First-principles data

Crystal  Space group  System  Theory  Remark  Result  expt.
TaK7As4  Pmn2_1  neutral K vacancy (V_K) (16-fold site), supercell of 24 atoms  r2SCAN  -  average outward displacement of the defect's nearest neighbors -0.225 angstrom; maximum displacement of a host atom from its unrelaxed position 3.439 angstrom  -
CoInSb  F-43m  Ir on the Co site (Ir_Co), 1-in-8 replacement  AM05  -  DOS near EF (about ±0.4 eV) 0.706 states/eV per atom  -
(100)-oriented CoHfSi3 surface  Cmmm  5.7 Å slab  r²SCAN+rVV10  -  DOS near EF (about ±0.2 eV) 0.629 states/eV per atom  -
Ruddlesden–Popper Ti2Sr3O7  I4/mmm  -  PBEsol  -  volume per atom 12.8 A^3/atom  volume 12.92 Å³/atom (diffraction)
MgBiO3  R-3  -  HSE06  -  calculated band gap 2.00 eV  -
La4IrPdTe2  P2/m  neutral La vacancy (next to 1 Ir, 2 Pd and 3 Te), 32-atom cell, from the pure elements  HSE06  doubtful: it includes the strain energy of another functional's geometry  E_f 3.33 eV  -
(010)-oriented La6P5S surface  C2/m  12.6 Å slab  optB88-vdW  -  DOS near EF (about ±0.2 eV) 0.309 states/eV per atom  -
ordered Hf4.5Ti0.5In  P4/mmm  -  PBEsol  -  DOS near EF (about ±0.4 eV) 1.052 states/eV per atom  -
V6Ge2P  P31m  -  HSE06  -  DOS near EF (about ±0.4 eV) 0.655 states/eV per atom  -
Pd8Pt2Mg  P-1  neutral Pd vacancy (V_Pd) (site 4 of 4), 33-atom supercell, referenced to the pure elements  r2SCAN  -  E_f 1.36 eV  -
Mg3Pt4Zn  C2/m  Ca substituting for Mg (next to 8 Pt and 4 Zn), 1 in 12  BEEF-vdW  doubtful: it includes the strain energy of another functional's geometry  substitution energy E_sub 0.47 eV  -
(001)-oriented NaAsS2 surface  C2/c  8.2 Å slab  rSCAN  doubtful: it includes the strain energy of another functional's geometry  surface energy σ 0.15 J/m²  -
(001)-oriented ordered Ga0.2Al0.8N surface  Immm  14.4 Å slab  HSE06  -  calculated Eg (direct) 2.338 eV  -
HfPdCu  I4mm  -  r2SCAN  -  volume per atom 15.9 A^3/atom  -
(001)-oriented Al6Ga2Co surface  Immm  6.2 Å slab  PBEsol  -  DOS near EF (about ±0.2 eV) 0.437 states/eV per atom  -
(010)-oriented wolframite-type TaGaO4 surface  -  16.7 Å slab  HISS+SOC  -  EA 3.62 eV  -
Ba2Cu3BiO6  P4/mmm  (101) surface, 7.3 Å film  r2SCAN  -  work function Φ 3.22 eV  -
SrHgSn  Cmc21  neutral C interstitial, 24-atom cell, from the pure elements  HSE06  doubtful: it includes the strain energy of another functional's geometry  E_f 4.07 eV  -
MoSr2BaN4  Pmn2_1  -  MS2  -  calculated widest DOS gap near the Fermi level EF 2.357 eV; calculated ε(lowest unoccupied) − ε(highest occupied) 2.357 eV  -
(11-20)-oriented AuLaAs surface  P3m1  6.6 Å slab  MS-PBEl  -  work function Φ 3.42 eV  -
NaBC  P6_3/mmc  -  PBEsol  -  heat of formation -0.03 eV/atom  -
CuBC4N4  P-43m  As on the B site (As_B), 1-in-4 replacement  r²SCAN-L  doubtful: it includes the strain energy of another functional's geometry  substitution energy E_sub 4.12 eV  -
TaCsP2O8  C2/m  Ge on the P site (Ge_P), 1-in-6 replacement  PBEsol  -  calculated widest DOS gap near the Fermi level EF 3.603 eV; calculated ε(lowest unoccupied) − ε(highest occupied) 0.000 eV  -
Co4Ir8Mo3Ta  Cm  -  PBEsol  -  volume per atom 13.4 A^3/atom  -